At the optB86b-vdW level, Zn3P2S8 (P-4n2) shows an a-axis length of 7.749 angstrom and a cell parameter along the c axis of 9.140 angstrom. Experimentally, Zn3P2S8 (P-4n2) has a = 7.823, c = 9.053 Å (diffraction).
According to rVV10, W10O29 (P2/m) has a spin moment of tungsten of 0.00 Bohr magnetons.
According to optB88-vdW, orthorhombic Ag2SO4 (Fddd) has an enthalpy of formation of -0.93 eV per atom. Experimentally, it has a formation enthalpy of -170.5 kcal/mol, or -1.0562 eV/atom (II, 298 K).
According to PET-MAD (a learned potential that was trained on r2SCAN), at its own relaxed structure and not DFT's, rock-salt CaSe (Fm-3m) has an enthalpy of formation of -2.33 eV per atom. Measurements on it find a formation enthalpy of -88 kcal/mol, or -1.91 eV/atom (298 K).
According to AM05, α′-Ga2S3 (Cc) has a calculated min. direct gap of 1.85 eV. Measurements on it find a band gap of 3.2 eV.
According to PBE0, vacancy-ordered double perovskite SnCs2I6 (remark: the highest of several) has a LO phonon frequency at Γ of 179 cm-1.
According to DFT (r2SCAN), ilmenite FeTiO3 (R-3) has a cell parameter along the c axis of 13.747 angstrom. As measured, it has a = 5.088, c = 14.093 Å (ilmenite).
At the DD-RSH-CAM with spin-orbit coupling level, Rh2S3 (Pbcn) (with r2SCAN cell and atomic positions) shows a calculated min. direct gap of 0.98 eV. When Rh2S3 (Pbcn) is measured, the band gap is 0.8 eV (300 K, thermal activation).